Simulation summary

Calculations on L12 Al3Sc with AM05 yield a density of states within about 0.2 eV of the Fermi level of 0.327 states/eV per atom, a mean Fermi velocity of 7.198 10⁵ m/s, a Drude plasma energy (mean over directions) of 5.785 eV and a resistivity times mean free path, ρλ (mean over directions) of 12.98 10⁻¹⁶ Ω m².
With DFT (PBE), we obtain for AuScGe (space group P63mc) ((0001) plane strained biaxially by +1%) a volume of 19.2 Å³ per atom. When unstrained AuScGe (P63mc) is measured, the volume is 18.34 Å³/atom (diffraction).
With r2SCAN meta-GGA, we obtain for cubic Rb2Se (under 2 GPa pressure) (remark: doubtful) a hole mass (harmonic mean over directions) of 2.306 m_e.
With DFT-LDA, we obtain for TaGe3 (space group I4/mmm) an energy of formation of 0.19 eV per atom.
Calculations on ZrN (space group P63/mmc) with r2SCAN meta-GGA yield a density of states within about 0.2 eV of the Fermi level of 0.262 states/eV per atom.
Calculations on CsCl-type AlIr (under 8 GPa pressure) with DFT (PBEsol) yield a mean Fermi velocity of 4.126 10⁵ m/s, a Drude plasma energy (mean over directions) of 4.361 eV and a resistivity times mean free path, ρλ (mean over directions) of 23.57 10⁻¹⁶ Ω m².
Calculations on MgZnSe2 (space group P63mc) with LDA+U yield a hole mass (harmonic mean over directions) of 0.335 m_e.
Calculations on zinc-blende ZnSe ((001) plane strained biaxially by +2.4%) with GW (G0W0@PBE) yield a computed smallest direct gap of 2.182 eV. Measurements on unstrained ZnSe (F-43m) find a band gap of 2.8 eV (0 K).